tetragonal zinc aluminum selenide in No. 121
functional: r2SCAN
V/N: 24.0 Å^3/atom
experimental value: ZnAl2Se4 (I-4): volume = 23.58 Å³/atom (diffraction)

tetragonal CaPtZn2 in No. 123
functional: r2SCAN
minimum optical phonon frequency ω_min at the Γ point (imaginary modes negative): -46.76 cm-1

orthorhombic Mg4S2SeTe in No. 38
functional: PBEsol+D3(BJ)
minimum optical phonon frequency ω_min at the Γ point (imaginary modes negative): 38.44 cm-1

La2AuSi3 in P-6m2
functional: r2SCAN
crystallographic density D_x: 6.830 g cm⁻³
nearest-neighbor distance averaged over all atoms: 2.713 Å
lattice constant a: 4.229 Å
unit cell dimension c: 8.774 Å
⟨d_NN⟩ (Au site, 3-fold coordination): 2.442 Å

orthorhombic Rh3PtAl4 in No. 47, under an applied pressure of 6 GPa
functional: LDA
DOS within ~0.2 eV of E_F: 0.257 states/eV per atom

LiMgP in P63mc
functional: PET-OMat-S (machine-learned potential)
bulk modulus K: 47 GPa

Ti5Ru in Cmmm
functional: r2SCAN
lattice constant a: 4.524 Å
lattice parameter b: 13.94 Å
unit cell dimension c: 3.093 Å
crystallographic density D_x: 5.798 g cm⁻³
nearest-neighbor distance averaged over all atoms: 2.658 Å
shortest Ru nearest-neighbour distance: 2.550 Å

tetragonal Ag2AlBSe4 in No. 82
functional: LDA
remark: doubtful: it includes the strain energy of another functional's geometry
mixing energy relative to AgAlSe2 and AgBSe2 in the I-42d structure: 4.954 meV per atom

trigonal AlSCl in No. 156, +1% [1-100] uniaxial strain
functional: LDA
remark: without LO-TO splitting
maximum zone-center phonon frequency (no LO-TO splitting): 576 cm-1

hexagonal ScHfTi4 in No. 174
functional: PET-OMAD-S (machine-learned potential)
V/N: 18.5 Å^3/atom

VSi2 in Fddd
functional: mBEEF
ΔE_f: -0.37 eV atom⁻¹
experimental value: VSi2 (P6222): formation enthalpy = -125.52 kJ/mol (298 K)

trigonal InAlN2 in No. 156
functional: PBEsol
average electron effective mass: 0.14 mₑ